Simulation summary

| compound | space group | case | experimental value | functional | result |
|---|---|---|---|---|---|
| Mg₃Sb₂ | #164 | (112̄0) plane strained biaxially by -1% | - | PET-OMat-S (machine-learned potential) | softest optical mode frequency at q = 0 (negative if unstable) 72.90 cm⁻¹ |
| SnGe | #69 | [010]–[100] shear strain: +2.25% | - | PBE | softest optical mode frequency at q = 0 (negative if unstable) 32.01 cm⁻¹ |
| SiGe | #40 | uniaxial ε_[100] = +1.6%, ε_⊥ = 0 | - | r²SCAN | softest optical mode frequency at q = 0 (negative if unstable) 81.35 cm⁻¹ |
| Cs2AgFeCl6 | P4/mmm | - | - | SevenNet-0 (machine-learned potential) | softest optical mode frequency at q = 0 (negative if unstable) -146.2 cm⁻¹ |
| GaAlN₂ | #156 | +3% biaxial strain parallel to (0001), zero out-of-plane strain | Al0.5Ga0.5N (alloy, P63mc): electronic permittivity 4.4 (film, in the basal plane, infrared ellipsometry) | PBEsol | softest optical mode frequency at q = 0 (negative if unstable) 86.44 cm⁻¹; average ε_∞ 5.396; long-wavelength index of refraction (isotropic average) 2.323; birefringence Δn (n_e − n_o) 0.013 |
| LaAlLu2O6 | Amm2 | - | - | CHGNet 0.3.0 (machine-learned potential) | softest optical mode frequency at q = 0 (negative if unstable) 71.98 cm⁻¹ |
| HgZnS₂ | #156 | -3.6% biaxial strain parallel to (0001), zero out-of-plane strain | - | LDA | softest optical mode frequency at q = 0 (negative if unstable) 17.71 cm⁻¹ |
| TlGa₃AlP₅ | #160 | - | - | PET-MAD-S 1.6 (machine-learned potential) | softest optical mode frequency at q = 0 (negative if unstable) 36.89 cm⁻¹ |
| Ti₂ZnSn | #47 | pressurized to 1.5 GPa | - | PET-OMat-S (machine-learned potential) | softest optical mode frequency at q = 0 (negative if unstable) 109.2 cm⁻¹ |
| GaBNP | P3m1 | at 10 GPa | - | PBE | softest optical mode frequency at q = 0 (negative if unstable) 154.0 cm⁻¹ |
| Pb₄Al₂TaNbO₁₂ | #139 | - | - | PBE | softest optical mode frequency at q = 0 (negative if unstable) -69.21 cm⁻¹ |
| TeMoO₆ | #99 | - | - | r²SCAN | softest optical mode frequency at q = 0 (negative if unstable) -116.0 cm⁻¹ |
| cassiterite (SnO₂) | - | (001) plane strained biaxially by +3% | - | PBE+D3 | softest optical mode frequency at q = 0 (negative if unstable) 118.9 cm⁻¹ |
| Ba3Sc2O6 | I4/mmm | - | - | MACE-MPA-0 (machine-learned potential) | softest optical mode frequency at q = 0 (negative if unstable) 64.09 cm⁻¹ |
| KLaHfO₄ | #129 | - | - | MACE-MPA-0 (machine-learned potential) | softest optical mode frequency at q = 0 (negative if unstable) 37.67 cm⁻¹ |
| InGaPAs | #160 | (0001) plane strained biaxially by -0.75% | - | PBE | softest optical mode frequency at q = 0 (negative if unstable) 56.04 cm⁻¹ |